AgCd₂GaSe₄ (space group No. 6) by DFT (LDA) => V/N 25.8 Å3/atom
HfMo₂O₈ (space group No. 164) by rVV10 (remark: doubtful: it relaxed to a cell whose proportions differ from the given one's by over 8%) => V/N 16.0 Å3/atom
TiSi3NbC5 (space group P3m1), +0.5% uniaxial strain along [0001] by DFT-r2SCAN => V/N 11.7 Å3/atom
NaAlSe₂ (space group No. 122), -1.6% uniaxial deformation along [110] by DFT-HSE06 => V/N 26.4 Å3/atom [measured: unstrained NaAlSe2 (C2/c): volume 24.88 Å³/atom (diffraction)]
MgGeN2 (space group R-3m) by DFT-r2SCAN => V/N 9.4 Å3/atom
Fe₃Ir (space group No. 123), ε_biax = +2.4% in the (001) plane by TM => V/N 12.7 Å3/atom
InGaSe2 (space group P3m1) by r²SCAN+D3(BJ) => V/N 26.9 Å3/atom
KBe₄As₃ (space group No. 123) by DFT-HSE06 => V/N 17.4 Å3/atom
Ni₃InSnS₂ (space group No. 166) by HISS => V/N 15.9 Å3/atom
LaPt₂SbAs (space group No. 129) by DFT-r2SCAN => V/N 21.4 Å3/atom
SnAu2InBi (space group P3m1) by r²SCAN+rVV10 => V/N 27.5 Å3/atom
Ti₁₀Zn₈GaGe (space group No. 139) by DFT-r2SCAN => V/N 15.2 Å3/atom
ZrPdPtTl (space group F-43m) by DFT-r2SCAN => V/N 18.4 Å3/atom
Mo₄S₂Te₃Se₃ (space group No. 6) by DFT (LDA) => V/N 20.7 Å3/atom
YScGaN3 (space group Imm2), at 10 GPa by DFT-PBEsol => V/N 11.2 Å3/atom
TaWMo₂C₄ (space group No. 156), P = 3 GPa by DFT-r2SCAN => V/N 10.6 Å3/atom